Simulation summary

With hybrid DFT (HSE06), we obtain for tetragonal LaVO4 (I41/amd) (under 4.5 GPa pressure) a computed band gap of 4.65 eV. In experiments on LaVO4 (monoclinic monazite, P21/c) at ambient pressure, the band gap is 3.5 eV (powder).
With DFT-PBEsol, we obtain for tetragonal CaGaSiN (P4/nmm) a computed band gap of 0.00 eV.
Calculations on triclinic Bi2In2S5O (P1) with GW (G0W0 from r2SCAN) yield a computed band gap of 1.97 eV.
With GLLB-SC, we obtain for tetragonal Ga2SiTe (I-42d) (uniaxial [001] strain of +2%, laterally clamped) a computed band gap of 1.36 eV.
With hybrid DFT (HSE06), we obtain for orthorhombic Ag2ScF5 (Immm) a computed band gap of 3.51 eV.
Calculations on tetragonal YScAl2N4 (P4mm) with hybrid DFT (HSE06) yield a computed band gap of 1.27 eV.
Calculations on cubic ordered Hf0.5Zr0.5Ni2 (F-43m) with DFT-PBEsol yield a computed band gap of 0.00 eV.
Calculations on trigonal Ta3ZrVN5 (P3m1) with r2SCAN-L yield a computed band gap of 0.00 eV.
With BEEF-vdW, we obtain for monoclinic Cu2CdSiSTe3 (Cm) a computed band gap of 0.35 eV.
With WC, we obtain for monoclinic Sc5GaN6 (P2/m) a computed band gap of 0.25 eV.
With vdW-DF-cx, we obtain for hexagonal BiSeCl (P63mc) (in the unit cell of BiSeBr) a computed band gap of 1.34 eV.
Calculations on AuTlI3Br (Cc) with hybrid DFT (HSE06) yield a computed band gap of 0.97 eV.
Calculations on TaNb3CN3 (P3m1) with hybrid DFT (HSE06) yield a computed band gap of 0.00 eV.
Calculations on monoclinic Zn2Sn3O8 (C2/m) with N12-SX yield a computed band gap of 3.40 eV.
With DFT (LDA), we obtain for tetragonal BaMgAg (P4/nmm) a computed band gap of 0.00 eV.
With DSH+SOC, we obtain for rhombohedral ordered PbCdS1.5Se0.5 (R-3m) a computed band gap of 0.83 eV.